Calculated properties

DFT (r2SCAN) predicts that PdTi39N40 in Cm has a formation energy of -1.9 eV/atom.
r2SCANh predicts that Ti<sub>4</sub>SnO<sub>10</sub> in #2 has a formation energy of -3.0 eV/atom.
DFT (r2SCAN) predicts that Y<sub>7</sub>Co<sub>6</sub>Al<sub>5</sub> in #12 has a volume of 19 Å³/atom.
DFT (r2SCAN) predicts that NaSr<sub>2</sub>YOs<sub>4</sub>Si<sub>4</sub> in #123 has a shear modulus of 37 GPa and a Young's modulus of 87 GPa.
r2SCAN+rVV10 predicts that ilmenite-type CuVO<sub>3</sub> in #148 has a formation energy of -2.0 eV/atom.
hybrid DFT (HSE06) gives ZnFe2O4 in R-3 a calculated band gap of 4.5 eV. Experimentally, ZnFe2O4 (Fd-3m) has an optical gap of 1.92 eV.
DFT (r2SCAN) gives Ag<sub>2</sub>Pt<sub>2</sub>O<sub>7</sub> in #227 a net magnetic moment of 0.1 μB/atom.
DFT (r2SCAN) predicts that SiC in #166 has a volume of 11 Å³/atom. When SiC (R3m) is measured, the volume is 10.36 Å³/atom (diffraction).